DFT results

Li₃PaSe₄ (space group #13) by DFT (r2SCAN) -> volume 22 Å³ per atom
LaWN3 (space group R3c) by hybrid DFT (HSE06) -> calculated band gap 2.0 eV; vs experiment: band gap = 1.2 eV (powder)
rutile GeO₂ by r2SCAN+rVV10 -> density 6.26 g/cm³, energy above competing phases -526 meV/atom, cohesive energy 5.16 eV/atom; vs experiment: density = 6.239 g/cm³ (α, tetragonal, 293 K), cohesive energy = 4.9919 eV per atom (tetragonal, 0 K)
RhPdAuIn2 (space group Cmmm) by hybrid DFT (HSE06) -> calculated band gap 0.0 eV
Al₃TaMo₄O₂₀ (space group #2) by r2SCAN+U -> density 4.07 g/cm³, energy above competing phases 139 meV/atom
Cu₁₅Sb₄BTe₂₀ (space group #82) by DFT (r2SCAN) -> adsorption energy of H2O by r2SCAN -0.34 eV
CdZn₂Se₃ (space group #9), (101) slab by r2SCAN+rVV10 -> surface energy 0.5 J/m²
W₄GaB₄ (space group #71) by DFT-PBEsol -> magnetic moment 0.0 μB per atom
TiV₉O₂₅ (space group #2) by r2SCAN+U -> density 3.43 g/cm³, energy above competing phases 50 meV/atom
Hg₄Ge₂₃ (space group #223), (100) slab by DFT (r2SCAN) (remark: may be polar) -> surface energy 1.0 J/m²
Mg₂AlB₅ (space group #166), (0001) slab by DFT (r2SCAN) -> surface energy 1.2 J/m²
SnPBr (space group #76) by r2SCAN+rVV10, with faces that a learned potential relaxed and DFT didn't -> formation energy of a 5 nm particle, from slabs that a learned potential relaxed and DFT didn't -0.321 eV per atom
Ag₇MnGaSn₃Te₄Se₈ (space group #1) by r2SCAN+rVV10 -> formation energy -0.3 eV per atom
NiPt (space group #227) by DFT (r2SCAN) -> magnetic moment 0.5 μB per atom; vs experiment: Ni0.5Pt0.5 (alloy, Fm-3m): saturation moment per atom = 0.22 μB (average moment per atom)
KLa₂AuO₄ (space group #164) by DFT (r2SCAN) -> formation energy -2.6 eV per atom
CaReO₄ (space group #14) by DFT (r2SCAN) -> density 6.00 g/cm³, energy above competing phases 13 meV/atom, cohesive energy 5.85 eV/atom
Al₃SbTe₆ (space group #163), (101̄0) slab by r2SCAN+rVV10 (remark: may be polar) -> surface energy 0.2 J/m²
Hf₂W₃Al (space group #194) by DFT (r2SCAN) -> shear modulus 75 GPa, Young's modulus 199 GPa
TaCo₃ (space group #194), (0001) slab by DFT (r2SCAN) -> work function 4.8 eV
Nd₃Ni₂In₂Sn₅ (space group #65) by DFT (r2SCAN) -> volume 24 Å³ per atom
Mg7Sn9F48 (space group R-3) by hybrid DFT (HSE06) -> calculated band gap 4.0 eV
Zr₃AlGe₂Si₃ (space group #63), (010) slab by DFT (r2SCAN) -> surface energy 1.7 J/m²
Ni₂₄Ru₃OsZn₄ (space group #38) by DFT (r2SCAN) -> magnetic moment 0.5 μB per atom
Pd₇Te (space group #225), (111) slab by DFT (r2SCAN) -> adsorption energy of whole H2S in r2SCAN -0.79 eV
ScI₂Cl (space group #12) by r2SCAN+rVV10 -> shear modulus 7 GPa, Young's modulus 17 GPa
LiBiO₃ (space group #52) by r2SCAN+U -> density 7.18 g/cm³
DyLuCu2O4 (space group P-3m1) by hybrid DFT (HSE06) (remark: 4f levels left out) -> calculated band gap 3.9 eV
Ca₃Zn₃Al₁₀Te₂₀ (space group #1) by DFT (r2SCAN) -> formation energy -0.7 eV per atom
Co16BeAl15 (space group Cmmm) by DFT (r2SCAN) -> formation energy -0.5 eV per atom
MgHfS₂ (space group #194), (0001) slab by DFT (r2SCAN) -> surface energy 1.0 J/m²
Au₃TaTe₄ (space group #215), (110) slab by r2SCAN+rVV10 -> surface energy 0.6 J/m²
Cs₂Cu₄ScReTe₄Se₄ (space group #5), (001) slab by DFT (r2SCAN) (remark: may be polar) -> surface energy 0.3 J/m²